Relaxed structures from a DFT study of interstitial Fe in LiTaO3 (R3c)

They can include metastable forms and reference structures, such as a clean host or a free molecule. Learned potentials proposed many of the starting structures, and made any amorphous part.

A periodic cell (FeLi38O114Ta38, charge -1, atomic moments summing to 1.1 μB), relaxed in r2SCAN with forces of up to 0.11 eV/Å left:
191
Lattice="7.706 10.3812 4.6005 12.8434 -1.483 -4.6005 -5.1374 11.8642 -4.6005" pbc="T T T"
Li 7.727 10.391 -9.167
O 8.355 8.956 -7.535
O 6.148 10.547 -7.531
O 8.623 11.679 -7.537
Li 5.148 8.92 -6.858
Li 10.284 8.921 -6.892
Li 7.693 13.344 -6.853
Ta 10.238 5.958 -6.211
Ta 2.573 10.378 -6.17
Ta 7.711 10.394 -6.187
Ta 10.242 14.842 -6.154
O 6.704 9.071 -5.255
O 12.134 2.983 -5.186
O 9.272 4.599 -5.245
O 6.796 5.734 -5.221
O 11.855 5.76 -5.195
O 4.493 7.453 -5.208
O 9.602 7.48 -5.233
O 11.838 9.05 -5.234
O 1.569 9.057 -5.214
O -0.909 10.171 -5.217
O 4.221 10.169 -5.22
O 9.364 10.197 -5.235
O 1.917 11.901 -5.216
O 7.059 11.916 -5.22
O 12.201 11.887 -5.182
O 4.143 13.475 -5.213
O 9.263 13.477 -5.169
O 6.789 14.621 -5.219
O 9.602 16.37 -5.173
O 11.835 17.985 -5.198
O 11.88 14.581 -5.114
Li 10.229 2.935 -4.55
Li 7.688 7.436 -4.553
Li 12.86 7.419 -4.569
Li 5.151 11.854 -4.558
Li 10.28 11.873 -4.564
Li 7.694 16.315 -4.557
Li 12.816 16.3 -4.622
Li 2.572 7.458 -4.465
Li -0.015 11.851 -4.543
Ta 10.267 -0.007 -3.889
Ta 7.743 4.445 -3.891
Ta 12.727 4.459 -3.92
Ta 5.151 8.894 -3.87
Ta 10.269 8.905 -3.892
Ta 2.582 13.33 -3.863
Ta 7.723 13.339 -3.867
Ta -2.563 13.403 -3.877
Ta 12.844 13.361 -3.875
Ta 10.271 17.797 -3.855
Ta 15.409 17.814 -3.902
Ta 0.043 8.872 -3.837
O 5.814 1.517 -2.956
O 6.077 4.21 -2.984
O 6.219 7.568 -2.998
O 1.045 16.514 -2.971
O 8.626 -0.214 -2.92
O 10.912 1.529 -2.923
O 8.709 3.108 -2.92
O 3.543 3.159 -2.868
O 13.829 3.172 -2.887
O 11.133 4.253 -2.885
O 8.39 5.971 -2.929
O 13.388 6.019 -2.936
O 1.064 7.606 -2.892
O 11.244 7.601 -2.9
O -1.641 8.697 -2.911
O 3.528 8.67 -2.914
O 8.634 8.715 -2.935
O 13.759 8.697 -2.926
O 0.657 10.432 -2.916
O 5.798 10.428 -2.922
O 10.92 10.442 -2.925
O 16.071 10.438 -2.931
O -1.557 12.04 -2.936
O 3.573 11.998 -2.917
O 8.695 12.015 -2.886
O 13.857 12.005 -2.916
O 0.925 13.149 -2.915
O 6.051 13.146 -2.92
O 11.206 13.131 -2.881
O 16.336 13.14 -2.924
O 3.22 14.866 -2.92
O 8.358 14.88 -2.905
O 13.507 14.875 -2.9
O 6.159 16.479 -2.916
O 11.282 16.475 -2.913
O 16.396 16.474 -2.934
O 3.519 17.615 -2.897
O 8.627 17.614 -2.892
O 13.764 17.607 -2.915
O 10.925 19.335 -2.914
O 3.213 5.905 -2.825
O -1.924 14.855 -2.841
Li 5.218 5.916 -2.355
Li 7.739 1.461 -2.263
Li 0.039 5.976 -2.335
Li 2.575 10.336 -2.263
Li 12.852 10.377 -2.285
Li 5.119 14.845 -2.264
Li 10.288 14.824 -2.33
Li 15.411 14.815 -2.267
Li 0.002 14.885 -2.295
Li 10.27 5.946 -2.248
Li 15.367 6.063 -2.161
Li 7.706 10.37 -2.248
Li 7.703 19.292 -2.223
Ta 5.212 2.909 -1.616
Ta -0.05 2.965 -1.601
Ta 10.269 2.956 -1.553
Ta 7.724 7.41 -1.585
Ta 12.834 7.406 -1.59
Ta 17.988 7.399 -1.602
Ta 10.294 11.849 -1.58
Ta 15.405 11.849 -1.592
Ta -0.011 11.874 -1.583
Ta 5.153 11.872 -1.581
Ta 2.482 16.338 -1.647
Ta 7.697 16.322 -1.579
Ta 12.873 16.333 -1.59
Ta 5.162 20.769 -1.554
Ta 2.717 7.362 -1.447
Li 2.697 4.264 -1.269
O 1.38 6.06 -0.765
O 4.573 7.405 -0.844
O 1.641 2.746 -0.655
O 4.638 4.493 -0.722
O 1.938 0.047 -0.616
O 4.149 1.665 -0.613
O 6.838 2.725 -0.637
O 9.621 4.473 -0.58
O 6.771 6.082 -0.643
O 11.849 6.09 -0.61
O 9.386 7.205 -0.633
O 14.49 7.204 -0.63
O 1.974 8.921 -0.591
O 7.111 8.96 -0.637
O 12.183 8.96 -0.626
O 17.349 8.951 -0.627
O 9.299 10.541 -0.597
O 14.413 10.522 -0.626
O 19.551 10.526 -0.628
O 4.144 10.56 -0.611
O 17.063 11.646 -0.629
O 1.643 11.655 -0.624
O 6.794 11.651 -0.625
O 11.931 11.67 -0.605
O 4.501 13.393 -0.619
O 9.618 13.393 -0.616
O 14.793 13.392 -0.641
O 1.54 14.997 -0.633
O 6.72 14.995 -0.614
O 11.86 14.989 -0.618
O 4.201 16.09 -0.641
O 9.367 16.135 -0.605
O 7.071 17.839 -0.594
O 1.91 17.858 -0.627
O 4.142 19.439 -0.612
O 1.661 20.565 -0.63
Li 15.431 8.888 0.023
Li 5.231 8.986 0.024
Li 7.681 13.337 0.043
Li 12.898 13.347 0.009
Li 2.563 13.353 0.024
Li 5.126 17.794 0.002
Li 7.661 4.455 0.053
Li 10.272 8.891 0.052
Ta 5.042 6.035 0.566
Ta 10.282 14.829 0.636
Fe 2.471 5.711 0.668
Ta 10.278 5.946 0.726
Ta 12.84 10.347 0.706
Ta 2.567 10.389 0.71
Ta 7.728 10.378 0.729
Ta 5.1 14.882 0.684
O 5.764 7.517 1.645
O 10.935 7.47 1.68
O 13.846 9.048 1.682
O 3.559 9.09 1.709
O 8.718 9.056 1.685
O 6.066 10.193 1.665
O 11.203 10.182 1.69
O 8.35 11.924 1.671
O 6.155 13.535 1.661
O 8.682 14.63 1.725
O 5.785 16.383 1.666
O 3.737 5.701 1.997
Li 7.684 7.424 2.297
Li 5.13 11.865 2.318
Li 10.259 11.854 2.34

A periodic cell (FeLi16O48Ta16, charge +4, atomic moments summing to 2 μB), relaxed in r2SCAN with forces of up to 0.29 eV/Å left:
81
Lattice="5.1374 -8.8982 0 -5.1374 -8.8982 0 -5.1374 -2.9661 -9.201" pbc="T T T"
Fe -5.105 -11.932 -8.899
Ta -7.76 -10.357 -8.564
Ta -2.454 -10.413 -8.56
Ta -5.173 -14.986 -8.522
Li -5.093 -8.93 -8.468
Ta -5.132 -5.992 -8.503
O -6.556 -11.777 -7.678
O -4.521 -13.259 -7.641
O -1.544 -11.773 -7.568
O -4.295 -10.662 -7.648
O -4.144 -19.555 -7.518
O -4.133 -16.177 -7.516
O -6.799 -15.117 -7.538
O -1.637 -15.118 -7.546
O -6.94 -8.925 -7.545
O -1.954 -8.95 -7.517
O -4.19 -7.412 -7.541
O -4.474 -4.473 -7.548
Li -7.691 -13.419 -6.989
Li -2.54 -13.415 -6.98
Li 0.015 -8.952 -6.812
Li -5.194 -8.903 -6.403
Ta -2.546 -16.357 -6.184
Ta 0.016 -11.948 -6.217
Ta -2.605 -7.493 -6.186
Ta -5.117 -11.906 -6.054
O -3.581 -17.69 -5.289
O -3.175 -14.809 -5.254
O -0.619 -10.404 -5.271
O -0.954 -7.716 -5.259
O -6.102 -13.27 -5.231
O -0.98 -13.247 -5.227
O -3.451 -12.071 -5.225
O -5.803 -10.39 -5.173
O -3.626 -8.791 -5.193
O -6.082 -7.703 -5.152
O -3.227 -5.949 -5.236
O -3.459 -3.253 -5.249
Li -5.101 -14.959 -4.766
Li -5.145 -6.005 -4.662
Li -2.532 -10.374 -4.6
Li 2.509 -10.425 -4.649
Ta -2.498 -13.378 -3.914
Ta -0.003 -8.992 -3.94
Ta -2.595 -4.535 -3.938
Ta -5.156 -8.936 -3.772
O -4.187 -13.587 -2.957
O 1.034 -10.291 -2.98
O -1.639 -9.188 -2.968
O 0.681 -7.424 -3.026
O -1.539 -14.709 -2.923
O 0.928 -13.616 -2.926
O -1.889 -11.871 -2.892
O -4.139 -10.273 -2.861
O -4.47 -7.415 -2.875
O -1.585 -5.865 -2.936
O -1.932 -3.007 -2.909
O -1.658 -18.026 -2.813
Li -2.569 -16.324 -2.426
Li 0.038 -11.91 -2.404
Li -2.552 -7.525 -2.393
Li 0.018 -3.025 -2.255
Ta 0.051 -5.986 -1.813
Ta 2.557 -10.547 -1.654
Ta 0.011 -14.857 -1.634
Ta -2.573 -10.422 -1.611
O -1 -16.226 -0.657
O -3.172 -8.866 -0.653
O 1.628 -6.245 -0.651
O -0.676 -13.33 -0.647
O 1.523 -11.783 -0.647
O -3.533 -11.735 -0.607
O -0.854 -10.44 -0.557
O -0.839 -7.411 -0.579
O -3.463 -6.147 -0.618
O -0.566 -4.556 -0.621
O -0.965 -1.797 -0.622
O 1.655 -8.989 -0.545
Li 2.525 -4.51 -0.07
Li -2.511 -4.447 -0.023
Li 0.028 -0.118 -0.046

A periodic cell (FeLi38O114Ta38, charge +4, atomic moments summing to 2 μB), relaxed in r2SCAN:
191
Lattice="7.706 10.3812 4.6005 12.8434 -1.483 -4.6005 -5.1374 11.8642 -4.6005" pbc="T T T"
Li 7.696 10.381 -9.168
O 8.349 8.906 -7.504
O 6.146 10.522 -7.526
O 8.611 11.642 -7.518
Li 5.141 8.89 -6.881
Li 10.262 8.898 -6.867
Li 7.683 13.337 -6.871
Ta 10.241 5.942 -6.173
Ta 2.567 10.366 -6.195
Ta 7.71 10.379 -6.163
Ta 10.221 14.827 -6.218
O 11.97 14.64 -5.258
O 12.198 3.022 -5.23
O 9.234 4.607 -5.209
O 6.767 5.71 -5.188
O 11.887 5.71 -5.227
O 4.495 7.444 -5.225
O 9.623 7.465 -5.225
O 1.537 9.069 -5.219
O 6.695 9.055 -5.215
O 11.871 9.084 -5.211
O -0.944 10.175 -5.202
O 4.208 10.161 -5.222
O 9.363 10.162 -5.232
O 1.918 11.908 -5.24
O 7.06 11.896 -5.198
O 12.204 11.937 -5.23
O 4.134 13.495 -5.235
O 9.279 13.51 -5.204
O 6.788 14.606 -5.216
O 9.636 16.349 -5.221
O 11.824 17.968 -5.233
Li 2.543 7.418 -4.595
Li 7.694 7.422 -4.566
Li 12.791 7.4 -4.59
Li 10.253 11.839 -4.573
Li -0.011 11.873 -4.611
Li 5.112 11.853 -4.631
Li 7.711 16.295 -4.598
Li 12.855 16.372 -4.625
Li 10.287 2.988 -4.547
Ta 12.765 13.428 -3.971
Ta 10.292 -0.021 -3.862
Ta 12.823 4.465 -3.884
Ta -0.021 8.905 -3.876
Ta 5.126 8.859 -3.91
Ta 10.272 8.904 -3.871
Ta 2.552 13.314 -3.92
Ta 7.699 13.343 -3.867
Ta -2.604 13.359 -3.899
Li 15.428 14.845 -3.879
Ta 10.295 17.783 -3.893
Ta 15.406 17.795 -3.877
Ta 7.708 4.473 -3.786
O 16.028 10.54 -3.052
O 13.975 11.997 -3.088
O 16.231 13.138 -3.054
O 3.247 14.872 -2.986
O 3.488 17.615 -2.956
O 8.629 -0.218 -2.931
O 5.768 1.532 -2.93
O 10.917 1.524 -2.925
O 3.559 3.129 -2.926
O 8.697 3.115 -2.903
O 13.839 3.129 -2.913
O 11.191 4.234 -2.925
O 6.045 4.251 -2.901
O 3.197 5.985 -2.92
O 8.366 5.99 -2.884
O 13.485 5.995 -2.942
O 0.983 7.584 -2.917
O 6.146 7.579 -2.921
O 11.288 7.581 -2.937
O -1.686 8.667 -2.93
O 3.484 8.682 -2.937
O 8.632 8.699 -2.915
O 13.767 8.72 -2.931
O 0.645 10.431 -2.888
O 5.761 10.42 -2.901
O 10.921 10.445 -2.93
O -1.564 12.045 -2.9
O 3.563 12.012 -2.948
O 8.729 12.033 -2.919
O 0.913 13.148 -2.948
O 6.042 13.149 -2.883
O 11.255 13.149 -2.902
O 13.604 14.844 -2.932
O -1.945 14.878 -2.925
O 8.337 14.874 -2.917
O 0.973 16.444 -2.931
O 11.295 16.443 -2.946
O 16.344 16.369 -2.926
O 6.137 16.491 -2.934
O 8.625 17.584 -2.918
O 13.754 17.57 -2.939
O 10.913 19.308 -2.917
Li 2.585 10.352 -2.399
Li -0.048 14.807 -2.4
Li 5.165 14.866 -2.425
Li 7.695 1.468 -2.277
Li 5.137 5.929 -2.277
Li 10.289 5.938 -2.289
Li 15.401 5.923 -2.251
Li 7.723 10.377 -2.277
Li 12.832 10.378 -2.292
Li 7.706 19.304 -2.27
Li -0.005 5.931 -2.244
Li 10.259 14.828 -2.244
Li 15.36 14.874 -1.821
Ta 2.606 16.337 -1.805
Ta -0.024 2.97 -1.583
Ta 5.118 2.956 -1.575
Ta 10.279 2.954 -1.573
Ta 2.562 7.382 -1.627
Ta 7.696 7.446 -1.56
Ta 12.861 7.445 -1.597
Ta 17.985 7.429 -1.578
Ta 5.139 11.795 -1.646
Ta 10.276 11.843 -1.569
Ta -0.044 11.885 -1.626
Ta 12.842 16.297 -1.589
Ta 7.726 16.354 -1.622
Ta 5.118 20.755 -1.569
Ta 15.416 11.869 -1.466
O 1.89 8.999 -0.665
O 6.649 14.949 -0.681
O 1.91 0.04 -0.607
O 4.111 1.642 -0.618
O 1.626 2.758 -0.619
O 6.774 2.751 -0.637
O 4.485 4.502 -0.626
O 9.644 4.501 -0.629
O 1.551 6.112 -0.625
O 6.695 6.113 -0.612
O 11.848 6.1 -0.636
O 4.19 7.222 -0.613
O 9.351 7.23 -0.616
O 14.487 7.196 -0.626
O 7.051 8.98 -0.626
O 12.2 8.955 -0.628
O 17.324 8.965 -0.64
O 4.113 10.534 -0.633
O 14.422 10.528 -0.637
O 19.53 10.54 -0.632
O 9.261 10.554 -0.612
O 6.733 11.689 -0.605
O 11.947 11.654 -0.644
O 17.075 11.685 -0.633
O 1.71 11.875 -0.577
O 4.212 13.341 -0.558
O 9.641 13.399 -0.633
O 14.749 13.398 -0.607
O 1.716 14.882 -0.575
O 11.828 14.992 -0.635
O 4.163 16.096 -0.617
O 9.33 16.099 -0.623
O 1.951 17.728 -0.594
O 7.052 17.831 -0.611
O 4.111 19.421 -0.628
O 1.636 20.518 -0.617
Li 7.709 4.439 -0.144
Li 2.561 4.453 0.003
Li 5.155 8.902 0.025
Li 10.265 8.908 0.036
Li 15.412 8.878 0.045
Li 7.73 13.325 0.007
Li 5.133 17.813 -0.027
Li 12.815 13.351 0.052
Fe 2.579 13.347 0.304
Ta 2.539 10.288 0.645
Ta 5.236 14.867 0.647
Ta 5.103 5.951 0.698
Ta 10.332 5.961 0.662
Ta 7.693 10.394 0.734
Ta 12.811 10.378 0.739
Ta 10.254 14.811 0.712
O 3.482 5.725 1.679
O 5.758 7.467 1.68
O 10.913 7.473 1.678
O 3.547 9.098 1.684
O 8.693 9.076 1.69
O 13.845 9.06 1.667
O 6.04 10.175 1.681
O 11.18 10.177 1.686
O 8.335 11.931 1.666
O 6.099 13.507 1.665
O 8.603 14.624 1.662
O 5.756 16.331 1.684
Li 7.698 7.45 2.314
Li 5.148 11.868 2.315
Li 10.255 11.868 2.326

A periodic cell (FeLi38O114Ta38, atomic moments summing to 2.1 μB), relaxed in r2SCAN:
191
Lattice="7.706 10.3812 4.6005 12.8434 -1.483 -4.6005 -5.1374 11.8642 -4.6005" pbc="T T T"
Li 7.709 10.393 -9.171
O 8.357 8.948 -7.524
O 6.145 10.543 -7.527
O 8.625 11.665 -7.534
Li 5.144 8.91 -6.869
Li 10.277 8.891 -6.863
Li 7.7 13.348 -6.873
Ta 10.28 5.92 -6.179
Ta 2.567 10.39 -6.177
Ta 7.712 10.389 -6.187
Ta 10.277 14.832 -6.093
O 12.208 3.015 -5.221
O 9.274 4.609 -5.214
O 6.802 5.735 -5.23
O 11.942 5.716 -5.231
O 4.502 7.464 -5.229
O 9.632 7.456 -5.225
O 1.569 9.06 -5.216
O 6.707 9.064 -5.229
O 11.841 9.051 -5.221
O -0.925 10.172 -5.22
O 4.22 10.176 -5.227
O 9.354 10.169 -5.226
O 1.917 11.903 -5.215
O 7.055 11.918 -5.23
O 12.205 11.916 -5.217
O 4.125 13.515 -5.227
O 9.283 13.49 -5.189
O 6.785 14.618 -5.225
O 11.933 14.641 -5.186
O 9.609 16.353 -5.174
O 11.839 17.961 -5.21
Li 10.277 2.966 -4.564
Li 2.578 7.425 -4.564
Li 7.71 7.42 -4.562
Li 12.852 7.41 -4.574
Li 10.282 11.847 -4.567
Li 0.002 11.864 -4.579
Li 5.116 11.875 -4.564
Li 7.689 16.31 -4.563
Li 12.857 16.324 -4.567
Ta 10.281 0.003 -3.882
Ta 7.688 4.442 -3.877
Ta 12.84 4.445 -3.882
Ta 0.005 8.896 -3.873
Ta 5.141 8.912 -3.888
Ta 10.273 8.88 -3.889
Ta -2.549 13.346 -3.874
Ta 7.689 13.334 -3.872
Ta 12.863 13.338 -3.87
Ta 2.519 13.399 -3.918
Ta 10.274 17.813 -3.866
Ta 15.433 17.8 -3.89
O 3.512 2.896 -3.076
O 3.262 6.033 -2.964
O 8.632 -0.2 -2.917
O 5.795 1.511 -2.94
O 10.919 1.54 -2.925
O 8.703 3.133 -2.918
O 13.854 3.142 -2.883
O 6.024 4.244 -2.934
O 11.203 4.244 -2.926
O 8.337 5.973 -2.917
O 13.501 5.976 -2.936
O 1 7.57 -2.911
O 6.149 7.589 -2.927
O 11.278 7.562 -2.927
O -1.646 8.688 -2.919
O 3.495 8.711 -2.921
O 8.629 8.688 -2.922
O 13.761 8.683 -2.926
O 0.641 10.427 -2.917
O 5.782 10.441 -2.932
O 10.92 10.421 -2.941
O 16.058 10.424 -2.925
O -1.574 12.021 -2.904
O 8.701 12.005 -2.936
O 13.853 12.014 -2.916
O 3.566 12.055 -2.927
O 0.909 13.137 -2.909
O 11.204 13.133 -2.931
O 16.332 13.139 -2.922
O 6.051 13.151 -2.917
O -1.938 14.888 -2.889
O 3.209 14.897 -2.925
O 8.338 14.88 -2.934
O 13.507 14.88 -2.927
O 0.999 16.482 -2.908
O 6.131 16.472 -2.929
O 11.28 16.477 -2.918
O 16.419 16.473 -2.917
O 3.486 17.6 -2.92
O 8.62 17.604 -2.919
O 13.768 17.598 -2.933
O 10.929 19.333 -2.918
Li 10.257 14.822 -2.424
Li 7.676 1.504 -2.265
Li 0 5.93 -2.307
Li 10.268 5.927 -2.269
Li 15.415 5.946 -2.274
Li 5.178 5.966 -2.289
Li 2.567 10.4 -2.276
Li 7.695 10.376 -2.266
Li 12.844 10.368 -2.269
Li -0.001 14.834 -2.286
Li 5.122 14.83 -2.269
Li 15.423 14.824 -2.26
Li 7.701 19.284 -2.259
Ta 5.017 2.961 -1.662
Fe 2.817 4.298 -1.743
Ta 0.001 2.983 -1.612
Ta 10.271 2.962 -1.577
Ta 2.601 7.406 -1.599
Ta 7.701 7.415 -1.579
Ta 12.843 7.405 -1.583
Ta 17.984 7.416 -1.571
Ta 10.277 11.832 -1.603
Ta 15.422 11.849 -1.58
Ta 0.002 11.865 -1.575
Ta 5.101 11.868 -1.599
Ta 2.571 16.314 -1.582
Ta 7.678 16.325 -1.599
Ta 12.878 16.341 -1.607
Ta 5.138 20.763 -1.581
O 11.927 11.626 -0.655
O 9.589 13.384 -0.698
O 9.348 16.145 -0.651
O 1.921 0.049 -0.625
O 4.128 1.605 -0.61
O 6.73 2.749 -0.603
O 1.699 2.796 -0.63
O 9.624 4.499 -0.628
O 4.456 4.551 -0.563
O 1.624 6.013 -0.626
O 6.699 6.1 -0.611
O 11.838 6.083 -0.626
O 4.225 7.233 -0.6
O 9.356 7.213 -0.625
O 14.494 7.201 -0.624
O 1.932 8.931 -0.62
O 7.056 8.945 -0.624
O 12.2 8.931 -0.63
O 17.34 8.955 -0.619
O 4.125 10.539 -0.627
O 9.269 10.533 -0.625
O 14.418 10.528 -0.625
O 19.56 10.56 -0.618
O 1.646 11.654 -0.616
O 6.765 11.652 -0.627
O 17.069 11.661 -0.625
O 4.491 13.404 -0.62
O 14.775 13.388 -0.624
O 1.572 14.99 -0.62
O 6.705 14.995 -0.62
O 11.907 14.965 -0.647
O 4.221 16.114 -0.62
O 1.93 17.85 -0.621
O 7.054 17.849 -0.622
O 4.137 19.432 -0.621
O 1.653 20.563 -0.615
Li 7.669 4.432 0.009
Li 5.137 8.91 0.046
Li 10.275 8.896 0.036
Li 15.42 8.894 0.035
Li 2.571 13.34 0.031
Li 7.696 13.345 0.007
Li 12.852 13.288 -0.005
Li 5.141 17.797 0.041
Li 2.534 4.51 0.503
Ta 10.307 14.826 0.518
Ta 5.136 5.945 0.746
Ta 10.259 5.939 0.711
Ta 2.564 10.366 0.715
Ta 7.689 10.384 0.711
Ta 12.853 10.37 0.716
Ta 5.129 14.83 0.714
O 3.492 5.735 1.739
O 5.791 7.483 1.693
O 10.915 7.456 1.679
O 13.853 9.043 1.674
O 3.574 9.059 1.689
O 8.704 9.065 1.679
O 11.201 10.145 1.668
O 6.052 10.18 1.682
O 8.345 11.904 1.681
O 6.14 13.51 1.68
O 8.641 14.616 1.662
O 5.781 16.36 1.678
Li 7.707 7.423 2.337
Li 10.238 11.764 2.284
Li 5.139 11.864 2.337

A periodic cell (FeLi16O48Ta16, charge +1, atomic moments summing to 3 μB), relaxed in r2SCAN with forces of up to 0.34 eV/Å left:
81
Lattice="5.1374 -8.8982 0 -5.1374 -8.8982 0 -5.1374 -2.9661 -9.201" pbc="T T T"
Li -5.14 -11.874 -9.179
Li -0.023 -11.877 -9.178
Li -2.587 -7.439 -9.189
Ta -5.187 -14.809 -8.514
Ta -7.738 -10.458 -8.516
Ta -5.123 -5.931 -8.521
Ta -2.589 -10.397 -8.374
O -4.194 -16.196 -7.588
O -1.671 -15.025 -7.593
O -7.031 -8.909 -7.567
O -4.224 -19.52 -7.515
O -6.809 -15.043 -7.521
O -4.524 -13.308 -7.524
O -6.72 -11.736 -7.52
O -1.595 -11.739 -7.471
O -4.247 -10.585 -7.478
O -1.926 -8.859 -7.475
O -4.15 -7.25 -7.517
O -4.507 -4.41 -7.527
Li -2.611 -13.369 -6.89
Li -5.14 -8.898 -6.879
Li -0.003 -8.919 -6.907
Li -2.584 -4.458 -6.85
Ta -2.588 -16.361 -6.435
Ta -5.177 -11.873 -6.168
Ta -0.008 -11.912 -6.169
Ta -2.588 -7.403 -6.179
O -3.614 -17.673 -5.275
O -3.267 -14.764 -5.322
O -6.17 -13.196 -5.209
O -1.003 -13.229 -5.199
O -3.525 -12.074 -5.211
O -0.675 -10.366 -5.22
O -5.819 -10.34 -5.207
O -3.601 -8.736 -5.216
O -6.082 -7.609 -5.245
O -0.947 -7.611 -5.195
O -3.223 -5.879 -5.212
O -3.508 -3.188 -5.201
Li -2.592 -10.406 -4.603
Li 2.543 -10.405 -4.625
Li -5.108 -5.939 -4.577
Li -0.072 -5.905 -4.606
Fe -2.656 -16.194 -3.995
Ta -2.621 -13.378 -3.926
Ta -0.048 -8.95 -3.934
Ta -5.135 -8.895 -3.906
Ta -2.585 -4.457 -3.859
O -1.723 -17.906 -2.942
O -1.599 -14.741 -2.89
O -4.241 -13.588 -2.926
O 0.907 -13.569 -2.903
O -1.959 -11.84 -2.924
O -4.179 -10.223 -2.914
O 0.978 -10.22 -2.921
O -1.673 -9.121 -2.934
O -4.516 -7.376 -2.917
O 0.708 -7.406 -2.919
O -1.569 -5.787 -2.915
O -1.938 -2.91 -2.92
Li -0.025 -11.887 -2.302
Li -2.58 -7.424 -2.288
Li -0.026 -2.99 -2.29
Li 2.623 -7.428 -1.758
Ta -0.012 -14.844 -1.559
Ta -2.583 -10.419 -1.627
Ta 2.544 -10.377 -1.592
Ta -0.009 -5.964 -1.567
O -1.017 -16.148 -0.555
O -0.675 -13.298 -0.646
O -3.587 -11.728 -0.635
O 1.541 -11.689 -0.637
O -0.946 -10.589 -0.627
O -3.234 -8.874 -0.635
O 1.94 -8.853 -0.575
O -1.015 -7.3 -0.647
O -3.5 -6.16 -0.62
O 1.629 -6.173 -0.575
O -0.644 -4.424 -0.635
O -0.931 -1.692 -0.648
Li -2.582 -4.447 -0.17

A periodic cell (FeLi16O48Ta16, charge +1, atomic moments summing to 3 μB), relaxed in r2SCAN with forces of up to 0.22 eV/Å left:
81
Lattice="5.1374 -8.8982 0 -5.1374 -8.8982 0 -5.1374 -2.9661 -9.201" pbc="T T T"
Li -7.707 -7.463 -9.165
Li -2.594 -7.413 -9.152
Li -5.112 -11.881 -9.142
Li -0.006 -11.87 -9.146
Ta -5.143 -14.852 -8.672
Ta -2.533 -10.403 -8.46
Ta -7.737 -10.42 -8.435
Ta -5.157 -5.91 -8.443
O -4.238 -19.507 -7.466
O -4.154 -16.098 -7.494
O -6.717 -15.072 -7.489
O -1.642 -15.018 -7.452
O -4.545 -13.362 -7.5
O -1.563 -11.729 -7.476
O -4.213 -10.632 -7.504
O -7.1 -8.853 -7.496
O -4.11 -7.247 -7.489
O -4.484 -4.404 -7.472
O -6.751 -11.73 -7.449
O -1.894 -8.893 -7.448
Li -2.593 -13.339 -6.891
Li -5.15 -8.91 -6.909
Li 0.03 -8.909 -6.867
Li -2.566 -4.486 -6.867
Ta -2.569 -16.339 -6.177
Li -5.093 -14.823 -6.183
Ta -5.128 -11.852 -6.197
Ta -2.596 -7.436 -6.196
Ta -0.01 -11.883 -6.132
O -3.597 -17.631 -5.2
O -3.335 -14.811 -5.201
O -6.094 -13.274 -5.231
O -1.04 -13.207 -5.181
O -3.514 -12.093 -5.194
O -5.798 -10.346 -5.211
O -0.646 -10.34 -5.17
O -3.565 -8.759 -5.197
O -6.074 -7.625 -5.192
O -0.876 -7.511 -5.195
O -3.205 -5.909 -5.2
O -3.521 -3.194 -5.148
Li 0.003 -14.826 -4.558
Li -2.571 -10.41 -4.572
Li 2.551 -10.401 -4.569
Fe -0.249 -5.949 -3.968
Ta -2.59 -13.367 -3.86
Ta -5.144 -8.919 -3.889
Ta -2.558 -4.485 -3.862
Ta -0.007 -8.908 -3.846
O -1.652 -18.03 -2.907
O -1.606 -14.7 -2.905
O 0.886 -13.596 -2.916
O -1.952 -11.829 -2.908
O -4.142 -10.231 -2.899
O 1.008 -10.236 -2.903
O -1.661 -9.088 -2.906
O -4.514 -7.394 -2.899
O -1.895 -2.952 -2.91
O -4.231 -13.536 -2.83
O 0.688 -7.443 -2.773
O -1.728 -5.801 -2.647
Li -0.002 -11.887 -2.521
Li -2.627 -7.474 -2.18
Li 2.585 -7.435 -2.24
Li -0.002 -2.965 -2.208
Ta 0.002 -14.865 -1.596
Ta -2.602 -10.39 -1.585
Ta 2.589 -10.387 -1.593
Ta -0.006 -5.971 -1.422
O -1.019 -16.185 -0.609
O -0.7 -13.329 -0.632
O 1.592 -11.758 -0.639
O -3.571 -11.693 -0.58
O -0.92 -10.563 -0.635
O -3.224 -8.854 -0.601
O 1.943 -8.893 -0.581
O -3.54 -6.169 -0.561
O -0.917 -1.704 -0.59
O -0.99 -7.309 -0.493
O 1.664 -6.129 -0.505
O -0.643 -4.41 -0.514
